Calculated properties

When orthorhombic LiNO₃·3H₂O in Cmcm is calculated with r2SCAN+D4, the calculated Eg is 4.0 eV.
When hexagonal KCaBiF₆ in P6̄ is calculated with HSE, the calculated Eg is 6.9 eV.
When rhombohedral Cs₃Ag₃Bi₂ in R3̄m is calculated with HSE, the calculated Eg is 1.6 eV.
When tetragonal Mn₅FeIr₃Pt in I4₁md is calculated with r²SCAN, the calculated Eg is 0.0 eV.
When Bi2ScS4Cl in C2/m is calculated with HSE, the calculated Eg is 2.5 eV.
When tetragonal HgBrF in P4/nmm is calculated with HSE, the calculated Eg is 1.6 eV.
When orthorhombic OsInGa₂ in Pmn2₁ is calculated with r²SCAN, the calculated Eg is 0.8 eV.
When MnV2O7 in C2 is calculated with r²SCAN, the calculated Eg is 1.9 eV.
We ran HSEsol on chalcostibite-type CuSbSe₂ and found that its calculated Eg is 0.8 eV. When CuSbSe2 (Pnma) is measured, the band gap is 1.09 eV (approximate value).
We ran HSE on gamma-GaSe in R3m and found that its calculated Eg is 2.0 eV. As measured, it has a band gap of 2.0 eV.
We ran HSE on BiGeTe3 in R-3 and found that its calculated Eg is 0.8 eV.
We ran r²SCAN on monoclinic Sr₂GaSbO₆ in C2/m and found that its calculated Eg is 2.3 eV. Experiment gives Sr2GaSbO6 (B-site ordered tetragonal double perovskite, I4/m) a band gap of 3.83 eV (powder, 300 K, diffuse reflectance).
We ran HSE on Cs8Se3 in Pm-3m and found that its calculated Eg is 0.2 eV.
When rhombohedral LiMgTiOsO₆ in R3 is calculated with r²SCAN, the calculated Eg is 1.2 eV.
When monoclinic CsTaCl₆ in C2/c is calculated with HSEsol, the calculated Eg is 4.1 eV.
We ran HSE on trigonal YAcCl₆ in P3̄ and found that its calculated Eg is 5.7 eV.